DFT results

| compound | symmetry | case | functional | remark | result | lab value |
|---|---|---|---|---|---|---|
| Sn2NiF6 | - | Pt substituting for Ni in a sheet, 1 in 4 | LDA+U | doubtful | electron affinity 5.4 eV | - |
| LiTl<sub>2</sub>SbCl<sub>6</sub> | C2/m | neutral point defect V<sub>Tl</sub>, supercell of 30 atoms | HSE06 | - | theoretical widest gap near the Fermi level 2.516 eV; theoretical gap between filled and empty levels 0.850 eV; net spin moment of the cell 1 μB; largest spin moment on one atom 0.213 μB | - |
| ordered Ta<sub>0.5</sub>Nb<sub>0.5</sub>Mo<sub>3</sub> | P4/mmm | - | HSE06 | - | density of states within about 0.4 eV of the Fermi level 0.409 states/eV per atom | - |
| Ti<sub>2</sub>Nb | I4/mmm | - | HISS | - | density of states within about 0.2 eV of the Fermi level 1.243 states/eV per atom; mean Fermi velocity 3.585 10⁵ m/s | - |
| FrAgF<sub>5</sub> | C2/m | neutral point defect V<sub>F</sub> (site 2 of 3), supercell of 28 atoms | r²SCAN | doubtful | density of states within about 0.4 eV of the Fermi level 0.184 states/eV per atom | - |
| Hf<sub>3</sub>Ti<sub>2</sub>NbCoSb<sub>2</sub> | Amm2 | - | LDA | - | density of states within about 0.4 eV of the Fermi level 0.751 states/eV per atom; energy of mixing from Hf3Ti3CoSb2 and Hf3Nb3CoSb2 in the P-62m structure -5.991 meV/atom | - |
| Ru<sub>2</sub>CoNi<sub>2</sub>Al<sub>5</sub> | P4/mmm | (110)-oriented surface, film 8.3 angstroms in thickness | HSE06 | doubtful: it includes the strain energy of another functional's geometry | surface energy 2.1 J/m² | - |
| TaW<sub>3</sub>SSe<sub>7</sub> | P3m1 | neutral point defect Ta<sub>W</sub> (site 1 of 3), 36-atom cell, μ<sub>i</sub> = μ<sub>i</sub>(pure element) | r2SCAN+rVV10 | - | formation energy -0.8 eV | - |
| Ba<sub>2</sub>Au<sub>3</sub>Cu | Fmmm | neutral point defect H<sub>i</sub>, supercell of 36 atoms | HSE06 | - | density of states within about 0.4 eV of the Fermi level 0.299 states/eV per atom | - |
| WPtNi<sub>2</sub> | I-4m2 | (100)-oriented surface, film 7.3 angstroms in thickness | LDA | - | density of states within about 0.2 eV of the Fermi level 0.810 states/eV per atom | - |
| Hf<sub>4</sub>GaSnN<sub>2</sub> | P-6m2 | (11-20)-oriented surface, film 8.0 angstroms in thickness | WC | - | density of states within about 0.2 eV of the Fermi level 0.438 states/eV per atom | - |
| Ni<sub>5</sub>Pt<sub>4</sub> | I4/mmm | - | EAM (force field) | - | shear modulus (Hill average) 56.55 GPa; Young's modulus (Hill average) 155.4 GPa; elastic constant C11 300.9 GPa; elastic constant C12 127.5 GPa; elastic constant C13 181.9 GPa; elastic constant C33 260.9 GPa | - |
| LaSb | P4/mmm | (110)-oriented surface, film 17.5 angstroms in thickness | r2SCAN+rVV10 | doubtful: it includes the strain energy of another functional's geometry | surface energy 0.9 J/m² | - |
| ScHfRhZn | F-43m | point defect Ni<sub>Rh</sub>, 1-in-8 replacement | HISS | - | density of states within about 0.4 eV of the Fermi level 0.391 states/eV per atom | - |
| Ba<sub>4</sub>Sr<sub>4</sub>Ca<sub>5</sub> | I4/m | (100)-oriented surface, film 22.2 angstroms in thickness | r2SCAN+D3(BJ) | - | work function 2.3 eV | - |
| AlBP<sub>2</sub> | Pmn2<sub>1</sub> | (100)-oriented surface, film 15.5 angstroms in thickness | SCAN+rVV10 | - | electron affinity 3.9 eV | - |
| Mg2LaSi2 | I4/mmm | neutral La-on-Mg antisite, 25-atom cell, from the pure elements | LDA | doubtful: it includes the strain energy of another functional's geometry | formation energy 0.6 eV | - |
| TaN | I4<sub>1</sub>md | point defect S<sub>N</sub>, 1-in-18 replacement | r²SCAN | - | substitution energy 3.1 eV | - |
| Mn<sub>2</sub>Ru<sub>4</sub>SbAs | P4/mmm | - | LDA | doubtful: it includes the strain energy of another functional's geometry | energy of mixing from MnRu2Sb and MnRu2As in the Fm-3m structure 8.426 meV/atom | - |
| Sc5CNCl7 | P-1 | far pair | BLYP | - | density of states within about 0.4 eV of the Fermi level 0.350 states/eV per atom | - |
| CdP<sub>2</sub> | Pna2<sub>1</sub> | point defect Ga<sub>P</sub> (site 2 of 2), 1-in-16 replacement | HSE06 | - | theoretical widest gap near the Fermi level 0.910 eV; theoretical gap between filled and empty levels 0.910 eV | undoped CdP2 (P43212): band gap 2.02 eV (single crystal, 293 K) |
| Ir<sub>2</sub>Co | C2/m | (100)-oriented surface, film 14.0 angstroms in thickness | BLYP | doubtful: it includes the strain energy of another functional's geometry | surface energy 2.2 J/m² | - |
| K7NaO4 | Imm2 | - | MACE-MPA-0 (machine-learned potential) | - | transverse speed of sound in a polycrystal 2.197 km/s; elastic Debye temperature 248.8 K | - |
| CoAuSn6 | R-3 | Fe substituting for Co, 1 in 4 | HSE06 | - | spin polarisation near the Fermi level -1.28 %; net spin moment of the cell 2.956 μB; largest spin moment on one atom 3.111 μB | - |
| Cu<sub>2</sub>ZnSiSSe<sub>3</sub> | P1 | neutral point defect V<sub>Se</sub> (site 1 of 2), 40-atom cell, μ<sub>i</sub> = μ<sub>i</sub>(pure element) | r²SCAN | - | formation energy 3.0 eV | - |
| LaPt<sub>3</sub>Sn | P4mm | neutral point defect La<sub>i</sub>, 30-atom cell, μ<sub>i</sub> = μ<sub>i</sub>(pure element) | r2SCAN+SOC | doubtful: it includes the strain energy of another functional's geometry | formation energy -1.0 eV | - |
| SnSSe | P63mc | sheet, 1 layer | rev-vdW-DF2 | - | electron effective mass 0.35 electron masses | - |
| ScTiCo2 | Fm-3m | (110) surface, 6.4 Å film | r²SCAN | doubtful | theoretical band gap 0.0 eV | - |
| FeRhS<sub>4</sub> | P2<sub>1</sub>/c | - | v2-sregTM | - | density of states within about 0.4 eV of the Fermi level 0.652 states/eV per atom | - |
| Li<sub>2</sub>PbGeCl<sub>6</sub> | R3 | - | PBEsol | - | mean electronic relative permittivity 4.118; long-wavelength refractive index (mean over directions) 2.029; birefringence (extraordinary less ordinary index) -0.012 | - |
| ScSiSe<sub>3</sub> | R-3 | two-dimensional (2D) nanosheet, 2L | LDA | - | electron affinity 5.1 eV | - |
| chalcopyrite CdGeAs<sub>2</sub> | I-42d | point defect Na<sub>Ge</sub>, 1-in-8 replacement | MACE-MPA-0 (machine-learned potential) | - | substitution energy 1.1 eV | - |